QSGW with the vertex gives Tl4PbTe3 in I4/mcm (on the r2SCAN+rVV10 structure) a calculated band gap of 0.8 eV. Measurements on it find a band gap of 0.19 eV (tetragonal, single crystal, ellipsometry / UV-vis diffuse reflectance).
vdW-DF2 predicts that CeRhAs in Pnma has a calculated band gap of 0.0 eV.
LC-ωPBE gives NaBa2Cu3S5 in C2/m (geometry: r2SCAN) a calculated band gap of 6.5 eV.
LC-ωPBE gives K2ZnSn2Se6 in P4/ncc (after r2SCAN+rVV10 structural relaxation) a calculated band gap of 7.3 eV. Experimentally, K2ZnSn2Se6 (tetragonal) has a band gap of 1.71 eV.
PBE0 predicts that BaCoF4 in Cmc21 has a calculated band gap of 6.0 eV.
BLYP predicts that zincblende InSb has a calculated band gap of 0.0 eV. In experiments on it, the band gap is 0.18 eV (cubic, 300 K).
HSE06, corrected for spin-orbit coupling predicts that NaBa4Sb3O12 in Im-3m has a calculated band gap of 3.7 eV.
r2SCAN0 predicts that cubic Sc2O3 in Ia-3 (on the r2SCAN structure) has a calculated band gap of 6.8 eV. When it is measured, the band gap is 6.0 eV (approximate).
DD-r2SCANH predicts that Mg2Pb in Fm-3m (on the r2SCAN structure) (remark: without spin–orbit coupling, which may invert its bands) has a calculated band gap of 0.4 eV.
B3LYP predicts that Cs2NaBiCl6 in Fm-3m (after r2SCAN+rVV10 structural relaxation) has a calculated band gap of 5.1 eV. Experimentally, it has an optical gap of 3.42 eV (UV-vis absorption).